PBE0 run on cubic Cs3AlF6 (Fm-3m) finished: theoretical E_g = 9.20 eV
r²SCAN+rVV10 run on rhombohedral NaSbS2 (R-3m) finished: theoretical E_g = 1.22 eV [experimental value: NaSbS2 (monoclinic, C2/c): band gap = 1.73 eV (powder, 300 K, UV-Vis diffuse reflectance)]
r²SCAN run on cubic GaAl3 (Pm-3m) finished: theoretical E_g = 0.00 eV
HSE06 run on orthorhombic K2PbO3 (Cmc21) finished: theoretical E_g = 2.78 eV
HSE06 run on cubic Cs2TlAlF6 (Fm-3m) finished: theoretical E_g = 6.78 eV
HSE06 run on tetragonal LiZnP (P4/nmm) finished: theoretical E_g = 1.75 eV [experimental value: LiZnP (half-Heusler, F-43m): band gap = 2.04 eV]
HSE06 run on trigonal YCuZnP2 (P3m1) finished: theoretical E_g = 0.49 eV
HSE06 run on trigonal NaLiCdSe2 (P3m1) finished: theoretical E_g = 2.06 eV